Simulation summary

Compound & Symmetry & System & experiment & Theory & Remark & Result \\
\hline
MgCd4ZnSe5S & Pm & - & - & BLYP & doubtful: it includes the strain energy of another functional's geometry & energy of formation -0.81 eV per atom \\
WO$_{3}$ & Cmcm & substitutional vanadium impurity at the W site, 1 in every 8 substituted & - & DFT-r2SCAN & doubtful: it includes the strain energy of another functional's geometry & substitution energy 1.96 eV \\
InBNSb & P3m1 & - & - & PET-OMAD-S (machine-learned potential) & without LO-TO splitting & top optical phonon 844 cm⁻¹ \\
D024 HfPd3 & P63/mmc & - & volume 15.57 Å³/atom (diffraction) & MACE-MPA-0 (machine-learned potential) & - & volume 16.2 Å³ per atom \\
ScBiFe$_{2}$O$_{6}$ & R3 & substitutional Ni impurity at the Fe site (3-fold site), 1 in every 8 substituted & - & DFT-PBEsol & - & net spin moment of the cell 2.043 μB; largest spin moment on one atom 3.691 μB \\
jacobsite (Fe$_{2}$MnO$_{4}$) & - & - & ordered moment 4.6 μB (spinel, powder, for Mn, 4.2 K, mean over tetrahedral A site, about 81% Mn, rest Fe, neutron diffraction) & DFT-PBE & not the ground state & largest spin moment on one atom 3.735 μB \\
Hf$_{4}$Se$_{3}$Te$_{5}$ & P3m1 & neutral Se self-interstitial, 36 atoms per supercell, pure elements as reference & - & PBE+D3(BJ) & - & defect formation energy 1.59 eV \\
HfWN$_{2}$ (11-20) & P-6m2 & 7.3 Å slab & - & DFT (LDA) & - & surface energy 2.86 J/m² \\
Cs$_{2}$LiInBr$_{6}$ & Fm-3m & neutral Cs vacancy, 30 atoms per supercell, pure elements as reference & - & SevenNet-0 (machine-learned potential) & - & defect formation energy 3.67 eV \\
Sc$_{3}$RuC$_{4}$ (100) & Immm & 6.6 Å slab & - & DFT-r2SCAN & - & work function 3.52 eV \\
filled skutterudite LaFe$_{4}$Sb$_{12}$ & - & neutral Fe-on-Sb antisite defect, periodic cell with 34 atoms & - & DFT-PBEsol & - & density of states within about 0.4 eV of the Fermi level 0.504 states/eV per atom; spin polarisation near the Fermi level 24.77 % \\
SiGe & P3m1 & substitutional P impurity at the Si site (next to 3 Ge and 1 Si), 1 in every 12 substituted & - & DFT-PBE & - & lattice constant a 3.977 Å; lattice constant c 9.621 Å; mean distance from the doped site to its 4 nearest neighbours 2.418 Å; change in volume per atom -0.142 % \\